Calculated properties

W2V3MoCr2 (space group I4mm, #107) was studied in HSE06, where its enthalpy of formation equals 0.18 eV/atom. Within AM05, ScHfRuFe (space group F-43m, #216) is found to have an average DOS within approximately ±0.2 eV of the Fermi level of 0.887 states/eV per atom and a Fermi velocity averaged over the Fermi surface of 3.665 10⁵ m/s. Within PET-OMat-S (machine-learned potential), InGa3P3Sb (space group Pm) is found to have a mean atomic volume of 24.5 Å^3/atom. Within r2SCAN, Li2PbGeTe2SSe (space group Cm, #8) is found to have a mean atomic volume of 26.9 Å^3/atom. ZrSn2Te6 (space group P-31m) was studied in r²SCAN+rVV10 (remark: doubtful: it relaxed to a cell whose proportions differ from the given one's by over 8%; without LO-TO splitting), where its ω_max(Γ) equals 193 cm^-1. Within HISS, Cu3SbSe4 (space group I-42m) (remark: doubtful) is found to have a calculated smallest direct gap of 0.801 eV. As measured, Cu3SbSe4 (I-42m) has a band gap of 0.31 eV. Within LDA, V4ZnInN2 (space group P-6m2, #187) is found to have an average DOS within approximately ±0.2 eV of the Fermi level of 0.731 states/eV per atom. Within r²SCAN+D3(BJ), ZrMoN2 (space group Pmmn, #59) is found to have an average DOS within approximately ±0.2 eV of the Fermi level of 0.510 states/eV per atom. Within PBEsol, MnCo (space group Pm-3m, #221) (remark: without LO-TO splitting) is found to have an ω_max(Γ) of 274 cm^-1. ε-Fe3N was studied in HSE06, where its net spin moment equals 2.42 μ_B/atom. As measured, Fe3N (P6322) has a saturation moment per atom of 1.5 μB (spontaneous magnetisation). Within evGW0@PBEsol, CsSnP (space group R3m) is found to have a calculated E_gap of 0.86 eV. Within HSE06, CoPd3Si8 (space group Cmmm, #65) is found to have a mean atomic volume of 14.8 Å^3/atom. CsAuSe (space group Cmcm, #63) was studied in WC, where its calculated smallest direct gap equals 1.816 eV. Within rVV10, ordered Cd0.5Hg0.5O (space group Pmmn, #59) is found to have an enthalpy of formation of -0.74 eV/atom. Ti2PtPdGa2 (space group P-6m2, #187) was studied in TM, where its mean atomic volume equals 15.0 Å^3/atom. Mg2Sn2SSe3 (space group Pmm2) was studied in r2SCAN, where its electron band mass equals 0.26 mₑ.